crystal	symmetry	system	observed	method	remark	top zone-centre optical mode [cm-1]
Ru$_{12}$Mo	No. 204	-	-	PET-OMat-S (machine-learned potential)	without LO-TO splitting	244
Co$_2$Pt$_3$Fe$_2$	No. 12	-	-	MACE-MPA-0 (machine-learned potential)	without LO-TO splitting	212
ZnCdSeTe	No. 160	-	-	SG4	without LO-TO splitting	184
PAt$_3$	No. 148	-	-	PET-MAD-S 1.6+D3(BJ) (machine-learned potential)	doubtful: it relaxed to a cell whose proportions differ from the given one's by over 8%; without LO-TO splitting	284
PtZrO$_4$	No. 109	-	-	GGA-PBEsol	without LO-TO splitting	753
TiRh6Ga	P4/mmm	-	-	PET-OMat-S (machine-learned potential)	without LO-TO splitting	219
Cr$_2$InAlO$_8$	No. 164	-	-	r²SCAN	without LO-TO splitting	1035
C$_{10}$H$_4$Cl$_5$NO$_2$S	No. 2	-	-	HSE06+D3(BJ)	without LO-TO splitting	3233
Hf$_2$CSe MAX phase	-	-	-	GGA-PBEsol	without LO-TO splitting	600
CO$_2$	No. 136	at 0.5 GPa	CO2 (alpha-CO2 (cubic), Pa-3): highest zone-centre phonon 2344 cm⁻¹ (film, 65 K, infrared transmission spectroscopy)	DFT-LDA	without LO-TO splitting	2389
GaCoMn$_2$	No. 123	-	-	GGA-PBEsol	without LO-TO splitting	308
GaMg$_3$N$_3$	No. 194	-	-	PET-OMat-S (machine-learned potential)	without LO-TO splitting	836